First-principles data

Compound, Space group, Case, Functional, Result, lab value
AgSc2AsSe2, "I-4m2, #119", -, DFT (r2SCAN), unit cell dimension a 4.318 angstrom; unit cell dimension c 17.87 angstrom; ρ 4.292 g/cm^3; avg. NN distance rNN 2.600 angstrom; average distance between As and its 4 nearest neighbours 2.638 angstrom, -
TlTeH, "P-1, #2", +0.8% biaxial strain in the (100) plane, rVV10, unit cell dimension a 4.555 angstrom; unit cell dimension b 4.593 angstrom; unit cell dimension c 9.994 angstrom; ρ 6.124 g/cm^3; avg. NN distance rNN 2.221 angstrom; minimum first-shell coordination distance d_min of H 0.753 angstrom, -
Sn3Pt2S8Se2, P3m1, -1.5% uniaxial strain along [11-20], r2SCAN+D3(BJ), unit cell dimension a 3.640 angstrom; unit cell dimension c 28.68 angstrom; ρ 5.913 g/cm^3; avg. NN distance rNN 2.506 angstrom; minimum first-shell coordination distance d_min of Pt 2.401 angstrom; distance from platinum to the furthest atom in its first coordination sphere 2.487 angstrom, -
NaHSe (sodium hydrogen selenide), "Ama2, #40", -, DFT-PBEsol, unit cell dimension a 7.647 angstrom; unit cell dimension b 6.439 angstrom; unit cell dimension c 6.037 angstrom; ρ 2.301 g/cm^3; avg. NN distance rNN 1.964 angstrom, -
BaPtBiO6, "P312, #149", +0.5% uniaxial strain along [11-20], DFT (r2SCAN), unit cell dimension a 5.441 angstrom; unit cell dimension c 5.755 angstrom; ρ 7.145 g/cm^3; avg. NN distance rNN 2.069 angstrom; minimum first-shell coordination distance d_min of Ba 2.684 angstrom; distance from barium to the furthest atom in its first coordination sphere 2.689 angstrom, -
ZrRh3, "R-3m, #166", -, DFT (r2SCAN), unit cell dimension a 5.558 angstrom; unit cell dimension c 6.804 angstrom; ρ 10.95 g/cm^3; avg. NN distance rNN 2.778 angstrom; average distance between Zr and its 12 nearest neighbours 2.779 angstrom, -
Ba2ZrSnO6, "I4/m, #87", -, DFT-PBEsol, unit cell dimension a 5.869 angstrom; unit cell dimension c 8.302 angstrom; ρ 6.742 g/cm^3; avg. NN distance rNN 2.239 angstrom, -
RuCo2Ag, P3m1, at 3 GPa, DFT (r2SCAN), unit cell dimension a 2.639 angstrom; unit cell dimension c 8.642 angstrom; ρ 10.41 g/cm^3; avg. NN distance rNN 2.492 angstrom; minimum first-shell coordination distance d_min of Ru 2.531 angstrom; distance from ruthenium to the furthest atom in its first coordination sphere 2.902 angstrom, -
orthorhombic copper germanium selenide, -, -0.5% biaxial strain in the (001) plane, DFT (r2SCAN), unit cell dimension a 3.967 angstrom; unit cell dimension b 11.67 angstrom; unit cell dimension c 5.572 angstrom; ρ 5.623 g/cm^3; avg. NN distance rNN 2.383 angstrom; minimum first-shell coordination distance d_min of Ge 2.372 angstrom, "Cu2GeSe3 (Imm2): a = 11.86, b = 3.96, c = 5.485 Å (on the paper's own axes); unstrained Cu2GeSe3 (Imm2): density 5.57 g/cm³"
Pb4SnTe5, "R-3m, #166", -, DFT (r2SCAN), unit cell dimension a 4.596 angstrom; unit cell dimension c 56.37 angstrom; ρ 7.659 g/cm^3; avg. NN distance rNN 3.244 angstrom, -
TiTaSi, "P4/nmm, #129", -, DFT (r2SCAN), unit cell dimension a 3.737 angstrom; unit cell dimension c 7.094 angstrom; ρ 8.612 g/cm^3; avg. NN distance rNN 2.603 angstrom; average distance between Ti and its 5 nearest neighbours 2.684 angstrom, -
BaGaAl, "P4/nmm, #129", -, DFT (r2SCAN), unit cell dimension a 4.493 angstrom; unit cell dimension c 8.282 angstrom; ρ 4.648 g/cm^3; avg. NN distance rNN 2.941 angstrom; average distance between Al and its 4 nearest neighbours 2.730 angstrom, -
LiNb3O8 (lithium triniobate), "C2/c, #15", -, hybrid DFT (HSE06), unit cell dimension a 9.459 angstrom; unit cell dimension b 11.60 angstrom; unit cell dimension c 5.014 angstrom; ρ 4.996 g/cm^3; avg. NN distance rNN 1.888 angstrom; conventional-cell β 91.16 °, -
orthorhombic BaSi2, Pnma, +0.5% uniaxial strain along [001], DFT (r2SCAN), unit cell dimension a 9.030 angstrom; unit cell dimension b 6.746 angstrom; unit cell dimension c 11.66 angstrom; ρ 3.620 g/cm^3; avg. NN distance rNN 2.734 angstrom; minimum first-shell coordination distance d_min of Si 2.386 angstrom, "BaSi2 (Pnma): a = 8.92, b = 6.75, c = 11.57 Å (diffraction, on the paper's own axes); unstrained BaSi2 (orthorhombic BaSi2 type, Pnma): density 3.54 g/cm³"
zinc-blende ZnTe, -, +1.6% uniaxial strain along [111], DFT (r2SCAN), unit cell dimension a 6.133 angstrom; ρ 5.559 g/cm^3; avg. NN distance rNN 2.651 angstrom; minimum first-shell coordination distance d_min of Te 2.651 angstrom; distance from tellurium to the furthest atom in its first coordination sphere 2.669 angstrom; strain averaged over the two transverse directions -0.343 %, "unstrained ZnTe (F-43m): a = 6.102 Å (300 K); unstrained ZnTe (sphalerite, F-43m): density 5.668 g/cm³"
Cs2Bi2O5, "P1, #1", -1.5% uniaxial strain along [100], DFT-PBEsol, unit cell dimension a 5.802 angstrom; unit cell dimension b 6.689 angstrom; unit cell dimension c 6.953 angstrom; ρ 6.059 g/cm^3; avg. NN distance rNN 2.275 angstrom; minimum first-shell coordination distance d_min of Cs 2.879 angstrom, -
Ba2HfS4, "I4/mmm, #139", -, hybrid DFT (HSE06), unit cell dimension a 4.932 angstrom; unit cell dimension c 15.72 angstrom; ρ 5.051 g/cm^3; avg. NN distance rNN 2.664 angstrom, "a = 4.834, c = 15.842 Å (powder X-ray diffraction)"
FeGe2, I4/mcm, at 9 GPa, DFT (r2SCAN), unit cell dimension a 5.777 angstrom; unit cell dimension c 4.807 angstrom; ρ 8.327 g/cm^3; avg. NN distance rNN 2.464 angstrom; minimum first-shell coordination distance d_min of Ge 2.494 angstrom; distance from germanium to the furthest atom in its first coordination sphere 3.090 angstrom, "FeGe2 (I4/mcm) at ambient pressure: a = 5.908, c = 4.955 Å (295 K); FeGe2 (tetragonal, I4/mcm) at ambient pressure: density 7.7 g/cm³"
ScInN2, "C2/m, #12", -, DFT (r2SCAN), unit cell dimension a 10.76 angstrom; unit cell dimension b 3.252 angstrom; unit cell dimension c 5.604 angstrom; ρ 6.446 g/cm^3; avg. NN distance rNN 2.270 angstrom; conventional-cell β 99.36 °, -
Cr4Ru, "I4/m, #87", -1% biaxial strain in the (001) plane, DFT (r2SCAN), unit cell dimension a 6.373 angstrom; unit cell dimension c 2.877 angstrom; ρ 8.782 g/cm^3; avg. NN distance rNN 2.455 angstrom; minimum first-shell coordination distance d_min of Cr 2.433 angstrom; distance from chromium to the furthest atom in its first coordination sphere 2.961 angstrom, -
Ga7P3As2Sb2, "R3m, #160", -, DFT (r2SCAN), unit cell dimension a 4.037 angstrom; unit cell dimension c 69.35 angstrom; ρ 4.958 g/cm^3; avg. NN distance rNN 2.433 angstrom; minimum first-shell coordination distance d_min of As 2.453 angstrom; distance from arsenic to the furthest atom in its first coordination sphere 2.467 angstrom, -
TiPdNiAl, "F-43m, #216", -, DFT (r2SCAN), unit cell dimension a 6.045 angstrom; ρ 7.214 g/cm^3; avg. NN distance rNN 2.618 angstrom, -
CsNaSe, P4/nmm, -, DFT (r2SCAN), unit cell dimension a 4.990 angstrom; unit cell dimension c 8.125 angstrom; ρ 3.856 g/cm^3; avg. NN distance rNN 3.206 angstrom; average distance between Na and its 4 nearest neighbours 2.952 angstrom, "a = 4.99, c = 8.087 Å (diffraction)"
Si7C, "P-4m2, #115", +0.5% biaxial strain in the (001) plane, DFT (r2SCAN), unit cell dimension a 3.667 angstrom; unit cell dimension c 10.39 angstrom; ρ 2.479 g/cm^3; avg. NN distance rNN 2.222 angstrom; minimum first-shell coordination distance d_min of Si 2.082 angstrom; distance from silicon to the furthest atom in its first coordination sphere 2.311 angstrom, -
Ga4SnSb2Te, "I-42m, #121", at 8 GPa, DFT (r2SCAN), unit cell dimension a 5.916 angstrom; unit cell dimension c 11.88 angstrom; ρ 6.143 g/cm^3; avg. NN distance rNN 2.543 angstrom; minimum first-shell coordination distance d_min of Te 2.624 angstrom; distance from tellurium to the furthest atom in its first coordination sphere 2.624 angstrom, -
CaCu2As2, "P-3m1, #164", -, DFT (r2SCAN), unit cell dimension a 3.960 angstrom; unit cell dimension c 7.033 angstrom; ρ 5.511 g/cm^3; avg. NN distance rNN 2.513 angstrom, -
Cu3Sn, "P63/mmc, #194", +3% biaxial strain in the (11-20) plane, DFT (r2SCAN), unit cell dimension a 5.617 angstrom; unit cell dimension c 4.366 angstrom; ρ 8.905 g/cm^3; avg. NN distance rNN 2.594 angstrom; minimum first-shell coordination distance d_min of Cu 2.557 angstrom; distance from copper to the furthest atom in its first coordination sphere 3.040 angstrom, "unstrained Cu3Sn (orthorhombic Cu3Ti type, Pmmn): density 8.9 g/cm³"
CsRbLiInH6, P3m1, -0.8% biaxial strain in the (0001) plane, DFT (r2SCAN), unit cell dimension a 6.157 angstrom; unit cell dimension c 5.135 angstrom; ρ 3.410 g/cm^3; avg. NN distance rNN 2.191 angstrom; minimum first-shell coordination distance d_min of Li 2.047 angstrom; distance from lithium to the furthest atom in its first coordination sphere 2.052 angstrom, -
HfZrTiSe6, "P312, #149", at 2 GPa, r2SCAN+D3(BJ), unit cell dimension a 6.345 angstrom; unit cell dimension c 5.936 angstrom; ρ 6.349 g/cm^3; avg. NN distance rNN 2.585 angstrom; minimum first-shell coordination distance d_min of Ti 2.566 angstrom; distance from titanium to the furthest atom in its first coordination sphere 2.566 angstrom, -
K2SeS, "P63mc, #186", +3% biaxial strain in the (0001) plane, DFT (r2SCAN), unit cell dimension a 5.315 angstrom; unit cell dimension c 10.86 angstrom; ρ 2.364 g/cm^3; avg. NN distance rNN 2.812 angstrom; minimum first-shell coordination distance d_min of S 2.291 angstrom; distance from sulfur to the furthest atom in its first coordination sphere 2.291 angstrom, -
KAuC2, "P42/mmc, #131", +2.4% biaxial strain in the (001) plane, DFT (r2SCAN), unit cell dimension a 5.275 angstrom; unit cell dimension c 7.317 angstrom; ρ 4.243 g/cm^3; avg. NN distance rNN 1.945 angstrom; minimum first-shell coordination distance d_min of C 1.248 angstrom; distance from carbon to the furthest atom in its first coordination sphere 1.248 angstrom, -
GaSi2HS, P3m1, -, r2SCAN+rVV10, unit cell dimension a 3.746 angstrom; unit cell dimension c 7.896 angstrom; ρ 2.750 g/cm^3; avg. NN distance rNN 2.010 angstrom, -